How well do first-principles methods describe C7H7N5O3 (P-1)?

### Volume
| source | value | notes |
|---|---|---|
| r²SCAN+rVV10 | 8.24 Å³/atom | calculated |
| measured | 8.72 Å³/atom | 295 K, diffraction |